DFT results

According to RPBE, monoclinic SiO$_2$(010) surface (Cc) (thickness t = 4.4 Å) has an ionization energy of 7.86 eV. Measurements on SiO2 (amorphous) find an ionisation energy of 9.4 eV.
At the DFT (LDA) level, trigonal Ga$_2$PAs(11$\bar{2}$0) surface (P3m1) (thickness t = 7.8 Å) shows an ionization energy of 5.43 eV.
At the DFT-r2SCAN level, the (010) surface of Sc2GaN3 (Immm) (4.5 Å film) shows an ionization energy of 4.06 eV.
According to r2SCAN+rVV10, a sheet of 2H-WS2 (P63/mmc) (4 layers) has an ionization energy of 5.38 eV. When WS2 (R3m) is measured, the ionisation energy is 5.74 eV (film, 1 layer).
At the r2SCAN+D3(BJ) level, tetragonal gallium aluminum phosphide GaAl$_2$P$_3$(100) surface (I$\bar{4}$m2) (thickness t = 7.8 Å) shows an ionization energy of 5.93 eV.
According to DFT-PBEsol, chalcopyrite AlCuTe$_2$(110) surface (thickness t = 4.2 Å) has an ionization energy of 5.48 eV.
At the PBE0@PBE level, the (110) surface of zinc-blende GaN (F-43m) (8.0 Å film) shows an ionization energy of 6.99 eV. Measurements on GaN (P63mc) find an ionisation energy of 7.5 eV (p-type; sum of electron affinity and band gap).
At the HSE06@PBE level, zincblende SiGe(110) surface (slab thickness 7.9 Å, H-passivated) shows an ionization energy of 4.93 eV.
According to HSE06@PBE, CuPt-type GaInP$_2$(11$\bar{2}$0) surface (thickness t = 6.0 Å) has an ionization energy of 5.72 eV.
According to HSEsol, the (110) surface of zinc-blende InSb (F-43m) (9.4 Å film) has an ionization energy of 5.02 eV. In the lab, the (110) surface of InSb (F-43m) shows an ionisation energy of 4.77 eV (single crystal, (110) face, 300 K, p-type, 5e14 cm-3, photoelectric emission).
According to HSE06@PBE, monoclinic cadmium tin oxide CdSnO$_3$(001) surface (C2/m) (thickness t = 7.0 Å) has an ionization energy of 8.81 eV.
At the DFT-PBE level, the (001) face of argutite (GeO$_2$) (thickness t = 8.7 Å) shows an ionization energy of 6.85 eV.